{"compound": "CuAu-ordered GaSb0.5As0.5", "system": "neutral vacant Sb site (Va_Sb), 32-atom supercell, elemental reference states", "method": "GGA-PBE", "formation energy [eV]": 2.30}
{"compound": "tetragonal copper tin oxide CuSnO2", "space_group": "P4mm", "system": "2D slab, 2L", "method": "DFT-LDA", "cleavage energy [J/m2]": 0.51}
{"compound": "B2 MnNi", "space_group": "Pm-3m", "system": "(110) slab, 4.1 Å slab", "method": "r²SCAN", "vacuum work function [eV]": 4.33}
{"compound": "rhombohedral gallium(II) sulfide", "space_group": "R-3m", "measured": "GaS (3-layer polytype, R-3m): band gap 2.55 eV (film, room-temperature photoluminescence)", "method": "HSE06@PBE", "theoretical band gap Eg [eV]": 2.32}
{"compound": "zincblende mercury telluride", "system": "(110) slab, 11.5 Å slab", "method": "GGA-PBE", "remark": "doubtful: it includes the strain energy of another functional's geometry", "specific surface energy [J/m2]": 0.12}
{"compound": "wurtzite ZnS", "space_group": "P63mc", "system": "(10-10) surface, 13.1 Å film", "measured": "bulk ZnS (2H, P63mc): band gap 3.91 eV (2 K, gap at Gamma)", "method": "r²SCAN", "theoretical band gap Eg [eV]": 2.84}
{"compound": "TiWO5", "space_group": "Pmn21", "system": "(100) surface, 5.7 Å film", "method": "WC", "remark": "doubtful: it includes the strain energy of another functional's geometry", "specific surface energy [J/m2]": 0.69}
{"compound": "monoclinic tantalum tin selenide TaSnSe4", "space_group": "P2/m", "system": "2D slab, 1L", "method": "DFT-LDA", "ΔHf [eV/atom]": -0.46}
{"compound": "orthorhombic GaInPAs", "space_group": "Pmm2", "system": "substitutional Sn on the In site (Sn_In), doped at 1 in 8, biaxially strained by -1% in the (001) plane (tetragonal {001})", "method": "PET-OMat-S (machine-learned potential)", "energy of substitution [eV]": 0.54}
{"compound": "trigonal manganese iron telluride MnFeTe2", "space_group": "P-3m1", "method": "MACE-MPA-0 (machine-learned potential)", "V/N [Å³ per atom]": 20.8}
{"compound": "trigonal NiTeSe", "space_group": "P3m1", "system": "(11-20) slab, 7.5 Å slab", "method": "r²SCAN", "specific surface energy [J/m2]": 0.64}
{"compound": "monoclinic Cd2BiSbGa2S8", "space_group": "C2", "method": "SevenNet-0 (machine-learned potential)", "ΔHf [eV/atom]": -0.47}
{"compound": "triclinic zirconium niobium molybdenum carbide Zr2NbMoC4", "space_group": "P-1", "system": "substitutional Si on the C site (Si_C) (next to 2 Mo, 1 Nb and 3 Zr), substitution level 1/16", "method": "GGA-PBE", "energy of substitution [eV]": 1.95}
{"compound": "monoclinic intermetallic NiFe", "space_group": "C2/m", "system": "(001) slab, 17.0 Å slab", "method": "GGA-PBEsol", "vacuum work function [eV]": 4.22}
{"compound": "Zn2Ti3O8", "space_group": "R-3m", "method": "MACE-MPA-0 (machine-learned potential)", "V/N [Å³ per atom]": 11.6}
{"compound": "monoclinic Ga3AlIn4S3Se5", "space_group": "Pm", "method": "DFT-LDA", "me* [m₀]": 0.11}
{"compound": "trigonal Ga9In3Te2SeS9", "space_group": "P31m", "system": "neutral Ga antisite on the S site (Ga_S) (site 2 of 4), supercell of 24 atoms", "method": "HSE", "remark": "doubtful", "total spin moment ms of the cell [Bohr magnetons]": 0.000, "maximum atom-resolved spin moment [Bohr magnetons]": 0.000}
{"compound": "trigonal Ga4In2P3As3", "space_group": "P3m1", "system": "substitutional Mg on the In site (Mg_In) (next to 4 As), substitution level 1/6", "method": "GGA-PBE", "remark": "doubtful", "energy of substitution [eV]": -0.43}
{"compound": "titanium niobium oxide TiNbO4", "system": "(100)-cut slab, ~10 Å thick ({110} of the parent tetragonal lattice)", "method": "DFT-LDA", "remark": "doubtful: a missing or small moment may come from starting with too little spin, or none", "average DOS within approximately ±0.2 eV of the Fermi level [states/eV per atom]": 0.456}
{"compound": "monoclinic Pb7S6Se", "space_group": "C2/m", "system": "neutral native S interstitial (S_i), 28-atom supercell, elemental reference states", "method": "GGA-PBE", "formation energy [eV]": 1.39}
{"compound": "orthorhombic titanium tantalum silicide TiTaSi4", "space_group": "Amm2", "system": "(010) slab, 7.1 Å slab", "method": "PW91", "average DOS within approximately ±0.2 eV of the Fermi level [states/eV per atom]": 0.456}
{"compound": "rhombohedral RbO3Cl", "space_group": "R3m", "system": "(11-20) slab, 12.1 Å slab", "method": "GGA-PBEsol", "CBM depth below vacuum [eV]": 1.76}
{"compound": "trigonal hafnium niobium tungsten nitride Hf2Nb3WN6", "space_group": "P3m1", "method": "GGA-PBE", "average DOS within approximately ±0.4 eV of the Fermi level [states/eV per atom]": 0.322}
{"compound": "2H-MoS2", "space_group": "P63/mmc", "system": "neutral Mo vacancy, under +1% of biaxial strain in the (0001) plane, 24-atom cell", "method": "vdW-DF2", "remark": "doubtful: the moment doesn't fit the electron count, so bands are partly filled on this k-mesh", "total spin moment ms of the cell [Bohr magnetons]": 1.863, "maximum atom-resolved spin moment [Bohr magnetons]": 0.268}